First-principles data

We ran rev-vdW-DF2 on an antimony-for-tellurium substitution in 2H-molybdenum ditelluride (1 of 16 replaced) and found that its cell length a is 3.547 Å, its lattice parameter c is 13.71 Å, its doped-site bond distance d_avg, averaged over the 3 nearest neighbours is 2.749 Å and its relative variation of the volume per atom is -1.770 %. We ran DFT-PBE on Pd3Li (Pm-3m, cubic) and found that its cell length a is 3.885 Å. We ran DFT-PBEsol on a phosphorus-for-oxygen substitution (site 2 of 3) in CaMg4O5 (R-3m, rhombohedral) (dopant: P, 6.67%) and found that its cell length a is 3.123 Å, its lattice parameter c is 38.56 Å, its doped-site bond distance d_avg, averaged over the 6 nearest neighbours is 2.411 Å and its relative variation of the volume per atom is 6.973 %. We ran DFT-PBEsol on a silicon-for-gallium substitution in GaAl2N3 (P6_3mc, hexagonal) (dopant: Si, 25%) and found that its cell length a is 3.133 Å, its lattice parameter c is 15.10 Å, its doped-site bond distance d_avg, averaged over the 4 nearest neighbours is 1.854 Å and its relative variation of the volume per atom is -0.699 %. When Al2TaNbN4O2 (P1, triclinic) is calculated with DFT-PBE, the cell length a is 5.452 Å, the unit-cell edge length b is 5.833 Å and the lattice parameter c is 5.841 Å. When a chlorine-for-sulfur substitution (site 3 of 5) in Zn6S5Se (P3m1, trigonal) (1 of 20 replaced) is calculated with DFT-PBE, the cell length a is 3.905 Å, the lattice parameter c is 19.14 Å, the doped-site bond distance d_avg, averaged over the 4 nearest neighbours is 2.580 Å and the relative variation of the volume per atom is 1.694 %. We ran DFT-PBE on BaTi2As2O (P4/mmm) and found that its cell length a is 4.054 Å and its lattice parameter c is 7.395 Å. Experiment gives it a = 4.046, c = 7.272 Å (powder). We ran DFT-PBE on Se substituting for As in InAs (Imm2) (under +3% of biaxial strain in the (110) plane, 1 in 16) and found that its cell length a is 4.303 Å, its unit-cell edge length b is 4.496 Å, its lattice parameter c is 6.359 Å, its doped-site bond distance d_avg, averaged over the 4 nearest neighbours is 2.828 Å and its relative variation of the volume per atom is 0.466 %.